Computed values

Q: What does r²SCAN give for Fe4GaS8 [F-43m, cubic] (remark: not the ground state)?
A: The theoretical band gap is 0.00 eV.

Task: estimate the HSE06@PBE result for ordered GaTe0.5Se0.5 [R3m, rhombohedral] (-3.6% biaxial strain in the (0001) plane, other dimensions held).
Answer: theoretical band gap 1.22 eV
When GaTe0.5Se0.5 (alloy, monoclinic, C2/m) is measured, the band gap is 1.8 eV (nanostructure, photoluminescence).

Task: estimate the GW (G0W0 from PBE) result for Al2O3 [R3m, rhombohedral] (+1.5% biaxial strain in the (0001) plane).
Answer: theoretical band gap 6.35 eV
Experiment gives unstrained Al2O3 (phase not stated) a band gap of 8.8 eV.

Task: estimate the PBE0@PBE result for MgCdZn2S4 [P3m1, trigonal].
Answer: theoretical band gap 3.31 eV

Q: What does WC give for CdZnTe2 [R3m] (-3.6% biaxial strain in the (0001) plane, other dimensions held)?
A: The theoretical band gap is 0.62 eV.

Q: What does r²SCAN give for ordered Cd0.4Zn0.6O [Imm2, orthorhombic]?
A: The theoretical band gap is 0.48 eV.
When Cd0.4Zn0.6O (alloy, wurtzite, P63mc) is measured, the optical gap is 2.95 eV (direct, electrodeposited polycrystalline film, optical transmission).

Task: estimate the PBE result for ordered Ta0.25Nb0.75Se2 [P2/m, monoclinic] (+1.5% biaxial strain in the (100) plane, other dimensions held).
Answer: theoretical band gap 0.00 eV

Task: estimate the r²SCAN result for In4S3Se3 [R32] (-3.6% biaxial strain in the (10-10) plane, other dimensions held).
Answer: theoretical band gap 0.73 eV

Q: What does PBE0 give for ordered CdSe0.5Te0.5 [P-4m2, tetragonal]?
A: The theoretical band gap is 1.83 eV.

Task: estimate the GW (G0W0 from PBE) result for BC2N [P2221, orthorhombic] (at 4 GPa).
Answer: theoretical band gap 3.55 eV
As measured, BC2N (phase not stated) at ambient pressure has a band gap of 2.0 eV.

Q: What does HSE06@PBE give for BaTaSbO6 [F-43m, cubic] (on the lattice of SrTaSbO6)?
A: The theoretical band gap is 4.90 eV.

Q: What does TPSS give for As3AlB2N6 [Cm, monoclinic] (on the lattice of Ga3AlB2N6)?
A: The theoretical band gap is 0.95 eV.

Q: What does PBEsol give for Li4MnCo3O8 [R-3m, rhombohedral] (-2% biaxial strain in the (0001) plane)?
A: The theoretical band gap is 0.00 eV.

Q: What does HSE06@PBE give for Pb2SiSe4 [P21/c, monoclinic] (+3% uniaxial strain along [001], other dimensions held)?
A: The theoretical band gap is 2.43 eV.

Task: estimate the LDA result for BiLiOS [P4/nmm].
Answer: theoretical band gap 1.49 eV

Task: estimate the PBEsol result for In2AlGaO6 [R3, rhombohedral].
Answer: theoretical band gap 2.12 eV

Task: estimate the HSE06@PBE result for Ge2Bi2Te5 [Cm] (+2.25% uniaxial strain along [100], other dimensions held).
Answer: theoretical band gap 0.47 eV

Task: estimate the rev-vdW-DF2 result for PbSi5C5Sn [P3m1, trigonal] (at 2 GPa).
Answer: theoretical band gap 0.00 eV

Task: estimate the PBEsol0 result for Sc2Ge2Te5 [P-3m1].
Answer: theoretical band gap 1.66 eV

Task: estimate the LDA result for anti-rutile Ti2N (+1.5% uniaxial strain along [100]).
Answer: theoretical band gap 0.00 eV

Q: What does r²SCAN give for hexagonal Mg2Ni (+1% biaxial strain in the (11-20) plane)?
A: The theoretical band gap is 0.00 eV.

Task: estimate the HSE06@PBE result for In3GaSe3S [P3m1, trigonal].
Answer: theoretical band gap 1.03 eV

Task: estimate the HSE03 result for InGaPAs [P3m1] (-2.4% biaxial strain in the (0001) plane, other dimensions held).
Answer: theoretical band gap 0.67 eV

Q: What does MS2 give for CsPbI2Br [P4/mmm, tetragonal] (at 2 GPa)?
A: The theoretical band gap is 0.94 eV.